Computed values

- Al5P4As (100) surface (I-4), 13.1 Å film: HSE06@PBE theoretical electronic band gap 1.03 eV
- scandium gallium oxide (ScGaO3) (Pnma): DFT (LDA) theoretical electronic band gap 4.24 eV
- Ge5Si2C (11-20) surface (P3m1), 5.6 Å film: DFT (LDA) theoretical electronic band gap 0.00 eV
- Mo4SeS3Te4, 2D sheet: hybrid DFT (HSE06) theoretical electronic band gap 1.58 eV
- BiSbTe3 (P2/m), 2D sheet, 3 layers: hybrid DFT (HSE06) theoretical electronic band gap 0.58 eV
- LiGaCl4 (lithium tetrachlorogallate) (C2/m), 2D sheet, 1 layer: HSE06@PBE theoretical electronic band gap 4.57 eV
- α-GeSe (Pnma), sheet, 4 layers: DFT (LDA) theoretical electronic band gap 0.81 eV; vs expt.: GeSe (Pnma): band gap = 1.26 eV (nanostructure, 4 layers, diffuse reflectance)
- WSe3 (tungsten triselenide) (P4/ncc): HSEsol theoretical electronic band gap 0.64 eV
- marcasite-type RuAs2 (Pnnm): HSE03 theoretical electronic band gap 0.86 eV; vs expt.: band gap = 0.69 eV (powder, temperature-dependent resistivity)
- KLi2PS4 (I-42m), (100) surface, 6.5 Å film: DFT (PBE) theoretical electronic band gap 2.74 eV
- cesium hafnium sulfide (Cs2HfS3) (P21/m), (010) facet, 7.7 Å film: DFT (PBEsol) theoretical electronic band gap 2.50 eV
- wurtzite SiGe (P63mc): PBE0@PBE theoretical electronic band gap 1.58 eV; vs expt.: Si0.5Ge0.5 (alloy, amorphous): optical gap = 1.43 eV (film, hydrogenated a-Si,Ge:H, about 50 at.% Ge, magnetron sputtered, Tauc plot)
- MgSiN2 (P3m1): PBE0@PBE theoretical electronic band gap 3.56 eV; vs expt.: MgSiN2 (Pna21): band gap = 5.6 eV (X-ray emission and absorption)
- ZrSSe (P3m1): LAK theoretical electronic band gap 0.86 eV; vs expt.: ZrSSe (alloy, P-3m1): band gap = 1.32 eV (optical absorption)
- W (Im-3m): LDA+SOC theoretical electronic band gap 0.00 eV; vs expt.: band gap = 0 eV (a metal, no gap)
- hafnium titanium carbide (Hf2TiC3) (P-3m1), (10-10) facet, 8.4 Å film: DFT (r2SCAN) theoretical electronic band gap 0.00 eV